DFT results

HfSnS2Se2, sheet / LDA / energy of formation -0.88 eV per atom
PTaC<sub>2</sub> (P3m1, trigonal) / PBE / density of states within about 0.2 eV of the Fermi level 0.259 states/eV per atom
bcc iron, under 4 GPa / RPBE / volume 11.5 Å³ per atom [experiment: Fe (Im-3m) at ambient pressure: volume 11.78 Å³/atom (298 K, diffraction)]
RuMoN<sub>2</sub> (P3m1, trigonal), under 10 GPa / PBEsol / volume 9.6 Å³ per atom
Sn<sub>6</sub>Re<sub>6</sub>Sc (P6/mmm, hexagonal), fixed ScMn<sub>6</sub>Sn<sub>6</sub> cell / LDA / density of states within about 0.4 eV of the Fermi level 0.823 states/eV per atom
ordered Ta<sub>0.5</sub>Nb<sub>0.5</sub>N (P-6, hexagonal), (0001)-plane biaxial strain: -0.8% / PBEsol / lattice constant a 5.149 Å / lattice constant c 5.810 Å / density 11.27 g/cm³ / mean distance to the nearest neighbour 2.064 Å / shortest distance from Ta to its first shell of neighbours 2.021 Å / longest distance from Ta to its first shell of neighbours 2.144 Å
FeLaS<sub>3</sub> (Pm-3m, cubic) / SevenNet-l3i5 (machine-learned potential) / longitudinal speed of sound in a polycrystal 5.225 km/s / transverse speed of sound in a polycrystal 2.296 km/s / elastic Debye temperature 291.5 K
Ti2NbVN4 (C2/m), +0.8% biaxial strain in the (100) plane / PBEsol / density of states within about 0.2 eV of the Fermi level 0.483 states/eV per atom / energy relative to the unstrained cell 1.894 meV/atom / mean in-plane stress, positive in tension 4.013 GPa
ordered Mg<sub>0.5</sub>Cd<sub>0.25</sub>Zn<sub>0.25</sub>O (C2/m, monoclinic), +2% biaxial strain parallel to (100), zero out-of-plane strain / CHGNet 0.3.0 (machine-learned potential) / energy relative to the unstrained cell 7.635 meV/atom / mean in-plane stress, positive in tension 5.662 GPa
ordered Cd<sub>0.2</sub>Hg<sub>0.8</sub>Te (I-4m2, tetragonal), +1.5% biaxial strain parallel to (100), zero out-of-plane strain / PBE / mean distance to the nearest neighbour 2.904 Å / shortest distance from Cd to its first shell of neighbours 2.895 Å / longest distance from Cd to its first shell of neighbours 2.905 Å
anatase hafnium oxide (I4<sub>1</sub>/amd, tetragonal), under +3.6% shear between [110] and [001] / HSE06@PBE / calculated smallest direct gap 6.582 eV [experiment: unstrained HfO2 (phase not stated): smallest direct gap 5.9 eV]
ordered Sr<sub>0.5</sub>Ba<sub>0.5</sub>F<sub>2</sub> (P4/mmm, tetragonal) / PBEsol / static permittivity 8.0
Bi<sub>2</sub>Sn<sub>3</sub> (Pn-3m, cubic) / r2SCAN / calculated band gap 0.00 eV
CrNiF<sub>5</sub> (C2/c, monoclinic) / PBE+U / lattice constant a 7.404 Å / lattice constant b 7.510 Å / lattice constant c 7.243 Å / β of the conventional cell 119.7 °
Zn<sub>2</sub>MnLa (P4/mmm, tetragonal), (001)-plane biaxial strain: -2.25% / PBEsol / volume 18.0 Å³ per atom
RhVHf<sub>2</sub> (Cmmm, orthorhombic) / PBEsol / net moment 0.34 μB per atom
BaSnO2S (P4/mmm), at 3 GPa / PBE (remark: doubtful) / density of states within about 0.2 eV of the Fermi level 0.077 states/eV per atom
bismuth scandate (R3c, rhombohedral) / LAK / calculated smallest direct gap 3.761 eV
SnTiS<sub>3</sub>Se (P3m1, trigonal) / r2SCAN / calculated smallest direct gap 0.403 eV
MnMg<sub>3</sub>O<sub>4</sub> (C2/m, monoclinic), -0.75% strain applied along the [001] axis / PBEsol / volume 9.6 Å³ per atom
europium(II) carbonate (R3m, rhombohedral), fixed BaCO<sub>3</sub> cell / PBE / lowest optical phonon at the zone centre (negative if imaginary) -121.2 cm⁻¹
Ca2Pb (Fm-3m) / HSE06@PBE / calculated band gap 1.11 eV [experiment: Ca2Pb (PbCl2 type, Pnma): band gap 0.46 eV]
ordered Ba<sub>0.75</sub>Sr<sub>0.25</sub>Te (Pm-3m, cubic) / PBE / hole mass (harmonic mean over directions) 0.366 m_e
Zr3CN (R3c), +1% biaxial strain in the (0001) plane / PBEsol / lattice constant a 5.713 Å / lattice constant c 15.70 Å / density 6.730 g/cm³ / mean distance to the nearest neighbour 2.273 Å / shortest distance from Zr to its first shell of neighbours 2.267 Å / longest distance from Zr to its first shell of neighbours 2.324 Å
15R-silicon carbide / PBE / volume 10.5 Å³ per atom [experiment: SiC (P3m1): volume 10.34 Å³/atom (diffraction)]
WTi<sub>2</sub>Ta<sub>3</sub>N<sub>6</sub> (P3, trigonal) / rSCAN / density of states within about 0.4 eV of the Fermi level 0.138 states/eV per atom
tetramanganese nitride (P-43m, cubic) / PET-OMat-S (machine-learned potential) / elastic constant C11 180.8 GPa / elastic constant C12 196.0 GPa / elastic constant C44 -58.85 GPa
rock-salt HgS (Fm-3m), at 8 GPa / PBEsol / density of states within about 0.2 eV of the Fermi level 0.441 states/eV per atom / mean Fermi velocity 6.038 10⁵ m/s
Al<sub>3</sub>Ga<sub>3</sub>P<sub>4</sub>As<sub>2</sub> (Pmm2, orthorhombic) / r2SCAN (remark: doubtful: it includes the strain energy of another functional's geometry) / energy of formation -0.59 eV per atom
Ni<sub>9</sub>Fe<sub>2</sub>Mn (P-3m1, trigonal), (0001)-plane biaxial strain: -1.5% / WC / net moment 1.17 μB per atom
WMo3Te8 (P-6m2) / PET-OMat-S (machine-learned potential) (remark: doubtful: it includes the strain energy of another functional's geometry) / energy of formation -0.22 eV per atom
MnSiS<sub>3</sub>, isolated sheet / SevenNet-0 (machine-learned potential) (remark: doubtful: it includes the strain energy of another functional's geometry) / energy of formation -0.38 eV per atom